Simulation summary

[DFT-PBEsol] SiSn (P-3m1): density = 4.606 g cm⁻³, average nearest-neighbor distance ⟨dNN⟩ = 2.532 Å, lattice constant a = 4.150 Å, lattice parameter c = 7.097 Å, average distance from the Sn site to its 4 nearest neighbors = 2.691 Å
[WC] Ag1 Ni1 (P-6m2, #187) (remark: doubtful): mean density of states in a window of roughly ±0.2 eV centred on EF = 1.081 states/eV per atom, spin polarization near the Fermi level = -53.46 %
[PBE+D3(BJ)] Hf1 S2 Se6 Zr3 (Pm, #6): cell volume per atom = 23.7 Å3/atom
[DFT-PBEsol] Pt3NiGe2Si2 (Pm), -1.5% biaxial strain in the (001) plane: cell volume per atom = 14.5 Å3/atom
[optB88-vdW] rock-salt LaAs (Fm-3m), +1.5% uniaxial strain along [110]: cell volume per atom = 30.1 Å3/atom; vs measured: unstrained LaAs (Fm-3m): volume = 28.72 Å³/atom (diffraction)
[DFT-PBE] Pb3Ge5 (P3m1): cell volume per atom = 30.7 Å3/atom
[DFT-PBEsol] Cl1 In4 La3 (I4/mcm, #140), (100) plane strained biaxially by -3%: lattice parameter c = 11.29 Å, density = 7.297 g cm⁻³, average nearest-neighbor distance ⟨dNN⟩ = 2.897 Å, shortest Cl–X distance (X in the first shell) = 2.823 Å, maximum distance from Cl to its first-shell neighbors = 3.332 Å, out-of-plane strain normal to (100) = 1.851 %
[rev-vdW-DF2] CdI2-type CoBr2, FM ordering: lattice constant a = 3.686 Å, lattice parameter c = 6.051 Å, density = 5.103 g cm⁻³, average nearest-neighbor distance ⟨dNN⟩ = 2.567 Å; vs measured: CoBr2 (CdI2 type, P-3m1): a = 3.728 Å; CoBr2 (hexagonal, P-3m1): density = 4.909 g/cm³ (298 K)